Simulation summary

Task: estimate the r²SCAN result for tetragonal Pb2MgNSb (P4/mmm, No. 123).
Answer: N(E) within ~0.2 eV of EF 0.310 states/eV per atom

Q: What does r²SCAN give for tetragonal Mo2Au (I4/mmm, No. 139) (at 10 GPa)?
A: The lattice parameter a is 2.649 Å, the lattice parameter c is 13.27 Å, the theoretical density is 13.87 g/cm³, the average nearest-neighbour interatomic distance is 2.649 Å, the minimum first-shell distance around Au is 2.649 Å and the maximum first-shell bond length around gold is 2.894 Å.

Task: estimate the HSE result for Os2B3 (P63/mmc).
Answer: second-order elastic constant C44 241.7 GPa, Poisson's ratio (Hill) 0.241, longitudinal wave velocity of the polycrystalline aggregate 6.842 km s⁻¹, S-wave velocity of the polycrystalline material 3.996 km s⁻¹ and θD from the mean sound velocity 624.5 K

Task: estimate the HSE result for trigonal BaGe4O9 (P321, No. 150).
Answer: calculated electronic band gap 5.2 eV

Q: What does GGA-PBEsol give for rhombohedral In3GaNAs3 (R3m, No. 160) (at 4 GPa)?
A: The atomic volume is 23 Å³ per atom.

Q: What does B3LYP give for triclinic C14H12Cl6Si2 (P-1, No. 2) (under biaxial strain of +0.5% in the (001) plane)?
A: The calculated electronic band gap is 5.6 eV.

Q: What does HISS give for monoclinic Pt2NiAgCo8 (P2/m, No. 10) (+2% strain applied along the [010] axis)?
A: The calculated electronic band gap is 0.0 eV.

Task: estimate the r²SCAN result for cubic YTiF6 (Fm-3m, No. 225) (under biaxial strain of +0.5% in the (110) plane).
Answer: net spin moment 0.1 μB per atom

Task: estimate the PET-OMat-S (machine-learned potential) result for a sheet of Nb2S3Te (-1.6% uniaxial strain along a shortest lattice vector).
Answer: E_strained − E_unstrained 1.329 meV atom⁻¹ and uniaxial membrane stress (negative in compression) -0.782 N/m

Task: estimate the GGA-PBEsol result for In4ZrTe4 (P-1) (-1% uniaxial strain along [001]).
Answer: E_strained − E_unstrained 0.411 meV atom⁻¹ and uniaxial stress (tension positive) -0.391 GPa

Q: What does HSE give for wurtzite ZnO (under biaxial strain of +1.2% in the (10-10) plane)?
A: The calculated smallest valence-to-conduction band gap at the same k-point is 2.401 eV, the directional harmonic mean hole mass ⟨1/mh*⟩⁻¹ is 0.756 mₑ, the E_strained − E_unstrained is 1.979 meV atom⁻¹ and the mean biaxial stress (tension positive) is 2.402 GPa.
Measurements on unstrained ZnO (P63mc) find a hole mass of 0.59 m_e (overall value). Measurements on unstrained ZnO (wurtzite, P63mc) find a band gap of 3.37 eV (bulk).

Q: What does optPBE-vdW give for monoclinic LaBiO2Te (P21/m, No. 11)?
A: The ΔEf is -2.1 eV/atom.

Q: What does rev-vdW-DF2 give for rhombohedral TiS2 (R-3m, No. 166) (at 2 GPa)?
A: The N(E) within ~0.2 eV of EF is 0.205 states/eV per atom and the Fermi velocity averaged over the Fermi surface is 3.380 10⁵ m/s.

Task: estimate the GGA-PBEsol result for orthorhombic Pb2SeS3 (Pma2, No. 28).
Answer: calculated electronic band gap 0.0 eV

Q: What does PET-MAD-S 1.6+D3(BJ) (machine-learned potential) give for orthorhombic Zr4N4AtI3 (Pmm2, No. 25)?
A: The E − E(Fmm2 ordering) is -0.206 meV atom⁻¹.

Task: estimate the SevenNet-l3i5 (machine-learned potential) result for CeSi (Pnma) (-0.8% uniaxial strain along [010]).
Answer: atomic volume 23 Å³ per atom
In the lab, unstrained CeSi (Pnma) shows a volume of 24.42 Å³/atom (diffraction).